Computed values

When Pd3TeSe5 [R3] is calculated with r2SCAN+D3(BJ) (remark: without LO-TO splitting), the highest zone-center phonon frequency is 221 cm-1.

We ran TM on ScMnPb [P63/mmc] (remark: doubtful: it includes the strain energy of another functional's geometry) and found that its energy of mixing from Sc2Pb and Mn2Pb in the P63/mmc structure is -118.8 meV/atom.

When N [P63/mmc] (at 0.5 GPa) is calculated with MACE-MPA-0+D3(BJ) (machine-learned potential), the volume is 21.4 Å³/atom.

We ran MS0 on CsAgI2 [P4/nmm] and found that its volume is 43.5 Å³/atom.

When MgSc2Zr [P4mm] is calculated with hybrid DFT (HSE06), the calculated band gap is 0.00 eV.

We ran SG4 on Ti2InN MAX phase (remark: without LO-TO splitting) and found that its highest zone-center phonon frequency is 598 cm-1.

When ZrMoTi2Si4 [Pm] is calculated with PET-OMAD-S (machine-learned potential), the lowest optical phonon at the zone centre (negative if imaginary) is 166.3 cm⁻¹.

We ran PET-OMAD-S (machine-learned potential) on rhombohedral BaBiO3 and found that its volume is 16.4 Å³/atom. Experiment gives it a volume of 16.58 Å³/atom (diffraction).